Simulation summary

tetragonal ZrO2(100), film 7.2 angstroms in thickness / PBE / electron affinity (EA) 2.67 eV [experiment: ZrO2 (phase not stated): electron affinity = 2.07 eV]
Cd1 Hg1 S1 Te1 (P3m1), neutral vacant tellurium site, 36-atom supercell / PBE / calculated energy gap between occupied and unoccupied states 0.075 eV
N3 Nb1 Ta1 V1 (P3m1) / optB88-vdW / DOS within ~0.4 eV of E_F 0.150 states/eV per atom
tetragonal scheelite BiVO4, magnesium-for-bismuth substitution, sublattice concentration 1/4 / r2SCAN (remark: doubtful: it includes the strain energy of another functional's geometry) / energy of substitution -0.85 eV
Al3 Ga1 O6 (R3) / MACE-MPA-0+D3(BJ) (machine-learned potential) / formation energy per atom -2.96 eV/atom
Ag(11-20) (R-3m), film 5.7 angstroms in thickness / CHGNet 0.3.0 (machine-learned potential) / surface energy σ 0.62 J m⁻² [experiment: Ag (Fm-3m): mean surface energy = 1.14 J/m²]
Pb5 S3 Se2 (Immm) / PW91 / calculated direct gap E_g,dir 0.469 eV
Hf1 Mo1 N3 Zr1 (P3m1), neutral vacant nitrogen site (site 1 of 6), 48-atom supercell, elemental reference states / LDA / defect formation energy 4.23 eV
Nb2WV3C3 (R3) / PET-OMat-S (machine-learned potential) / incompressibility 224 GPa
Ge5 Si1 Ta3 (C2), hafnium-for-tantalum substitution (next to 7 Ge and 3 Si), sublattice concentration 1/9 / r2SCAN / DOS within ~0.4 eV of E_F 0.287 states/eV per atom
Ti2C (I41/amd) / AM05 / DOS within ~0.4 eV of E_F 0.726 states/eV per atom
Pt1 S1 Se1, two-dimensional crystal / PET-OMat-S (machine-learned potential) / largest normal-mode wavenumber at the simulation cell's Brillouin-zone center 320.5 1/cm
K1 Li1 Nb1 O6 Ta1 (R3) / SevenNet-0 (machine-learned potential) (remark: doubtful: the cell and its end members may not have kept one structure) / energy relative to the composition-weighted average of KLiNb2O6 and KLiTa2O6 in their R3 forms 3.975 meV/atom
Fe(001) (Fm-3m), film 15.3 angstroms in thickness / PBEsol (remark: doubtful) / calculated VBM–CBM gap 0.00 eV [experiment: bulk Fe (phase not stated): band gap = 0 eV (a metal, no gap)]
wurtzite CdSe (P63mc) / HSE06@PBE / calculated direct gap E_g,dir 1.472 eV [experiment: band gap = 1.74 eV (hexagonal)]
C2 Si1 Ta1 (P3m1), indium-for-tantalum substitution (site 2 of 4), 25% In-doped / LDA / DOS within ~0.4 eV of E_F 0.255 states/eV per atom
FeB-type TiSi(010) (Pnma), film 7.2 angstroms in thickness / MACE-MPA-0 (machine-learned potential) / surface energy σ 1.94 J m⁻²
As1 Ga5 N1 P3(100) (Imm2), film 5.6 angstroms in thickness / r2SCAN+D4 / ionization potential 4.99 eV
Ga2SeS, sheet / LDA / ionization potential 5.71 eV
C2 Nb1 Ti1 (R-3m), molybdenum-for-niobium substitution, sublattice concentration 1/7 / PBEsol / unit-cell edge length a 3.086 Å / unit-cell edge length c 15.12 Å / mean dopant-site bond length (CN = 6) 2.187 Å / relative change in mean atomic volume -0.690 %
ScCdInO4 (R3m) / PBE / V/N 14.2 A^3/atom
alpha-cristobalite GeO2 (P41212), (001) surface, 9.0 Å film / HSE06@PBE / calculated direct gap E_g,dir 4.079 eV [experiment: bulk GeO2 (rutile, P42/mnm): band gap = 4.68 eV (10 K, optical absorption)]
Hg1 Te3 Zn2 (P3m1) / Stillinger-Weber (force field) (remark: without LO-TO splitting) / highest phonon wavenumber at q = 0 (without LO–TO splitting) 271 1/cm
SnPb2Se2Te (Immm) / PBEsol / formation energy per atom -0.44 eV/atom